IrFe₃Zr₂ in #166
functional: DFT (r2SCAN)
mean atomic volume: 15.5 Å³ per atom

Hf₃Te in #221
functional: DFT (r2SCAN)
mean atomic volume: 21.3 Å³ per atom

SrSi2 in P6/mmm
functional: DFT (r2SCAN)
mean atomic volume: 22.8 Å³ per atom
measured: SrSi2 (P4132): volume 23.26 Å³/atom (diffraction)

CsSbS2 in P21/c
functional: DFT (r2SCAN)
mean atomic volume: 33.8 Å³ per atom
measured: volume 32.64 Å³/atom (diffraction)

alpha-KNO3 in Pnma
functional: HSE06+D3
mean atomic volume: 15.4 Å³ per atom
measured: volume 15.96 Å³/atom (298 K, diffraction)

Zn₂MgSe₃ in #9
functional: HSEsol
mean atomic volume: 23.5 Å³ per atom

NiCo₄Zr₅ in #123
functional: DFT (r2SCAN)
mean atomic volume: 16.5 Å³ per atom

TlCd₃Sr₄ in #139
functional: DFT (r2SCAN)
mean atomic volume: 33.0 Å³ per atom

Pr₃PS₂ in #71
functional: DFT (r2SCAN)
mean atomic volume: 25.2 Å³ per atom

Al₂CaSi₂ in #164
functional: DFT (r2SCAN)
mean atomic volume: 21.1 Å³ per atom
measured: volume 21.11 Å³/atom (diffraction)

Ca3Fe2Hf2SiO12 in I41/acd
functional: r2SCAN+U
mean atomic volume: 12.5 Å³ per atom

ZnPd₂ in #139
functional: DFT (r2SCAN)
mean atomic volume: 14.3 Å³ per atom

Ag₂Zr in #139
functional: DFT (r2SCAN)
mean atomic volume: 18.9 Å³ per atom

AlCoRh₂ in #225
functional: DFT (r2SCAN)
mean atomic volume: 13.0 Å³ per atom

CuBaTeF in #129
functional: hybrid DFT (HSE06)
mean atomic volume: 23.3 Å³ per atom

Er2Mo2Si2C in C2/m
functional: DFT (r2SCAN)
mean atomic volume: 17.2 Å³ per atom